First-principles data

r2SCAN gives MgRuAs (magnesium ruthenium arsenide) [P-62m] a lattice constant a of 6.707 Å, a lattice constant c of 3.598 Å, a density of 7.120 g/cm³ and a mean distance to the nearest neighbour of 2.561 Å.

r2SCAN gives InLiSSe [I2_12_12_1] a lattice constant a of 5.784 Å, a lattice constant b of 5.907 Å, a lattice constant c of 11.47 Å, a density of 3.946 g/cm³, a mean distance to the nearest neighbour of 2.484 Å and a shortest distance from Se to its first shell of neighbours of 2.551 Å.

r2SCAN predicts that intermetallic ZrFe4Au [F-43m] has a lattice constant a of 6.976 Å, a density of 10.01 g/cm³ and a mean distance to the nearest neighbour of 2.596 Å.

r2SCAN predicts that InB3N4 [P-43m] (-1% biaxial strain in the (111) plane) has a lattice constant a of 3.996 Å, a density of 5.292 g/cm³, a mean distance to the nearest neighbour of 1.693 Å, a shortest distance from In to its first shell of neighbours of 1.962 Å, a longest distance from In to its first shell of neighbours of 1.964 Å and a strain normal to the (111) plane of 0.807 %.

In experiments on GeS (amorphous), the density is 3.31 g/cm³ (freshly precipitated powder). r2SCAN+rVV10 predicts that germanium monosulfide (GeS) [P3m1] has a lattice constant a of 3.465 Å, a lattice constant c of 4.532 Å, a density of 3.689 g/cm³, a mean distance to the nearest neighbour of 2.413 Å, a shortest distance from Ge to its first shell of neighbours of 2.413 Å and a longest distance from Ge to its first shell of neighbours of 2.413 Å.

r2SCAN predicts that intermetallic InGaBi2 [I-42d] has a lattice constant a of 6.563 Å, a lattice constant c of 13.06 Å, a density of 7.115 g/cm³ and a mean distance to the nearest neighbour of 2.798 Å.

r2SCAN+rVV10 gives PtS3Se3Sn2 [Cm] (under an applied pressure of 2 GPa) a lattice constant a of 19.03 Å, a lattice constant b of 3.687 Å, a lattice constant c of 5.617 Å, a density of 6.452 g/cm³, a mean distance to the nearest neighbour of 2.510 Å and a shortest distance from Pt to its first shell of neighbours of 2.403 Å.

r2SCAN predicts that RbTaF6 [Fm-3m] (+1% uniaxial strain along [111]) has a lattice constant a of 9.440 Å, a density of 3.004 g/cm³, a mean distance to the nearest neighbour of 2.020 Å, a shortest distance from F to its first shell of neighbours of 1.907 Å, a longest distance from F to its first shell of neighbours of 1.907 Å and a mean transverse strain of -0.467 %.

r2SCAN predicts that CsHNaP [P3m1] (under an applied pressure of 3 GPa) has a lattice constant a of 4.957 Å, a lattice constant c of 4.489 Å, a density of 3.265 g/cm³, a mean distance to the nearest neighbour of 2.177 Å, a shortest distance from H to its first shell of neighbours of 1.435 Å and a longest distance from H to its first shell of neighbours of 1.435 Å.

As measured, YC2 (tetragonal, I4/mmm) has a density of 4.53 g/cm³. r2SCAN gives yttrium dicarbide (YC2) [Fmmm] a lattice constant a of 5.197 Å, a lattice constant b of 5.201 Å, a lattice constant c of 6.184 Å, a density of 4.487 g/cm³, a mean distance to the nearest neighbour of 1.677 Å and a mean distance from Y to its 10 nearest neighbours of 2.632 Å.

Experimentally, BaTiO3 (R3m) has a = 5.654, c = 6.954 Å (diffraction). Experimentally, BaTiO3 (perovskite, P4mm) has a density of 6.02 g/cm³. r2SCAN predicts that rhombohedral barium titanate [R3m] has a lattice constant a of 5.678 Å, a lattice constant c of 6.981 Å, a density of 5.960 g/cm³, a mean distance to the nearest neighbour of 2.067 Å and a shortest distance from Ti to its first shell of neighbours of 1.889 Å.

PBEsol predicts that intermetallic SrPb2Bi [P4/mmm] (+0.8% isotropic strain within the (110) plane) has a lattice constant a of 4.901 Å, a lattice constant c of 5.147 Å, a density of 9.551 g/cm³, a mean distance to the nearest neighbour of 3.443 Å, a shortest distance from Sr to its first shell of neighbours of 3.443 Å and a longest distance from Sr to its first shell of neighbours of 3.554 Å.

r2SCAN predicts that CuAu-ordered AsGa2P has a lattice constant a of 3.929 Å, a lattice constant c of 5.561 Å, a density of 4.745 g/cm³ and a mean distance to the nearest neighbour of 2.393 Å.

In experiments on unstrained IrO2 (P42/mnm), the density is 11.7 g/cm³. In experiments on unstrained IrO2 (tetragonal, P42/mnm), a = 4.498, c = 3.154 Å. r2SCAN gives IrO2 [P42/mnm] (-1.2% biaxial strain in the (110) plane) a lattice constant a of 4.476 Å, a lattice constant c of 3.124 Å, a density of 11.90 g/cm³, a mean distance to the nearest neighbour of 1.948 Å, a shortest distance from Ir to its first shell of neighbours of 1.932 Å and a longest distance from Ir to its first shell of neighbours of 1.988 Å.

HSE06 predicts that AlAsB2P2 [Imm2] (under an applied pressure of 5 GPa) has a lattice constant a of 3.369 Å, a lattice constant b of 3.392 Å, a lattice constant c of 15.07 Å, a density of 3.577 g/cm³, a mean distance to the nearest neighbour of 2.053 Å and a shortest distance from B to its first shell of neighbours of 1.995 Å.

r2SCAN+rVV10 predicts that Sn3GeSe4 [Pm] (-1.5% uniaxial strain along [010]) has a lattice constant a of 4.639 Å, a lattice constant b of 3.982 Å, a lattice constant c of 11.41 Å, a density of 5.867 g/cm³, a mean distance to the nearest neighbour of 2.675 Å and a shortest distance from Se to its first shell of neighbours of 2.550 Å.

r2SCAN gives As2Ga5N3 [R3m] (under an applied pressure of 7.5 GPa) a lattice constant a of 3.424 Å, a lattice constant c of 43.09 Å, a density of 6.154 g/cm³, a mean distance to the nearest neighbour of 2.041 Å, a shortest distance from Ga to its first shell of neighbours of 1.907 Å and a longest distance from Ga to its first shell of neighbours of 2.331 Å.

r2SCAN predicts that LiO8 (lithium oxide) [C2] has a lattice constant a of 7.718 Å, a lattice constant c of 4.967 Å, a density of 2.453 g/cm³ and a β of the conventional cell of 127.6 °.

r2SCAN gives BNaO4V [I-4] a lattice constant a of 4.812 Å, a lattice constant c of 7.340 Å, a density of 2.906 g/cm³ and a mean distance to the nearest neighbour of 1.640 Å.

r2SCAN predicts that Sn3Si6C [Imm2] (at 1 GPa) has a lattice constant a of 3.891 Å, a lattice constant b of 3.915 Å, a lattice constant c of 28.26 Å, a density of 4.141 g/cm³, a mean distance to the nearest neighbour of 2.335 Å and a shortest distance from Sn to its first shell of neighbours of 2.293 Å.

Experimentally, Lu2Hf2O7 (defect-fluorite, Fm-3m) has a density of 9.95 g/cm³. r2SCAN gives pyrochlore Lu2Hf2O7 [Fd-3m] a lattice constant a of 10.36 Å, a density of 9.774 g/cm³ and a mean distance to the nearest neighbour of 2.111 Å.

r2SCAN predicts that AlAsGa2P2 [I-4m2] (under an applied pressure of 4 GPa) has a lattice constant a of 3.858 Å, a lattice constant c of 16.31 Å, a density of 4.150 g/cm³, a mean distance to the nearest neighbour of 2.351 Å, a shortest distance from As to its first shell of neighbours of 2.396 Å and a longest distance from As to its first shell of neighbours of 2.396 Å.

r2SCAN predicts that Sc3CuO6 (scandium copper oxide) [P-1] (+3% isotropic strain within the (010) plane) has a lattice constant a of 3.357 Å, a lattice constant b of 5.055 Å, a lattice constant c of 6.804 Å, a density of 4.332 g/cm³, a mean distance to the nearest neighbour of 1.957 Å and a shortest distance from Sc to its first shell of neighbours of 2.054 Å.

r2SCAN predicts that NaBa2AgBr6 (sodium barium silver bromide) [R3] (under an applied pressure of 2 GPa) has a lattice constant a of 7.881 Å, a lattice constant c of 16.92 Å, a density of 4.844 g/cm³, a mean distance to the nearest neighbour of 2.847 Å, a shortest distance from Ag to its first shell of neighbours of 2.755 Å and a longest distance from Ag to its first shell of neighbours of 2.850 Å.

r2SCAN gives H2HfSe [Pmn2_1] (-2% [100] uniaxial strain) a lattice constant a of 3.416 Å, a lattice constant b of 5.005 Å, a lattice constant c of 5.526 Å, a density of 9.120 g/cm³, a mean distance to the nearest neighbour of 2.122 Å and a shortest distance from H to its first shell of neighbours of 1.980 Å.

r2SCAN predicts that HfTiSi (hafnium titanium silicide) [I4/mmm] has a lattice constant a of 3.746 Å, a lattice constant c of 14.60 Å, a density of 8.252 g/cm³ and a mean distance to the nearest neighbour of 2.689 Å.

Measurements on CsNdS2 (R-3m) find a = 4.19, c = 23.926 Å. PBEsol gives CsNdS2 (cesium neodymium sulfide) [R-3m] a lattice constant a of 4.164 Å, a lattice constant c of 23.74 Å, a density of 4.769 g/cm³ and a mean distance to the nearest neighbour of 2.975 Å.

r2SCAN predicts that intermetallic CoAl4 [I4/mmm] has a lattice constant a of 2.754 Å, a lattice constant c of 18.67 Å, a density of 3.914 g/cm³, a mean distance to the nearest neighbour of 2.572 Å, a shortest distance from Al to its first shell of neighbours of 2.451 Å and a longest distance from Al to its first shell of neighbours of 2.977 Å.

As measured, unstrained Ta2O5 (phase not stated) has a density of 8.2 g/cm³ (printed as specific gravity). r2SCAN predicts that tantalum pentoxide (Ta2O5) [Pmmn] (-1% isotropic strain within the (001) plane) has a lattice constant a of 3.798 Å, a lattice constant b of 12.87 Å, a lattice constant c of 3.901 Å, a density of 7.695 g/cm³, a mean distance to the nearest neighbour of 1.882 Å and a shortest distance from O to its first shell of neighbours of 1.836 Å.

Measurements on WIr (Pmma) find a = 4.452, b = 2.76, c = 4.811 Å (on the paper's own axes). r2SCAN gives B19 WIr [Pmma] a lattice constant a of 4.457 Å, a lattice constant b of 2.766 Å, a lattice constant c of 4.826 Å, a density of 20.99 g/cm³, a mean distance to the nearest neighbour of 2.721 Å and a shortest distance from Ir to its first shell of neighbours of 2.721 Å.

Experimentally, AgCNS (C2/c) has a density of 4 g/cm³. r2SCAN predicts that AgCNS [R3m] has a lattice constant a of 4.249 Å, a lattice constant c of 17.42 Å, a density of 3.034 g/cm³, a mean distance to the nearest neighbour of 1.544 Å, a shortest distance from S to its first shell of neighbours of 1.655 Å and a longest distance from S to its first shell of neighbours of 1.655 Å.

r2SCAN predicts that Cs2PtCl2Br2 [Pmm2] (-2% biaxial strain in the (001) plane) has a lattice constant a of 4.743 Å, a lattice constant b of 7.443 Å, a lattice constant c of 7.698 Å, a density of 4.226 g/cm³, a mean distance to the nearest neighbour of 2.702 Å and a shortest distance from Cs to its first shell of neighbours of 3.501 Å.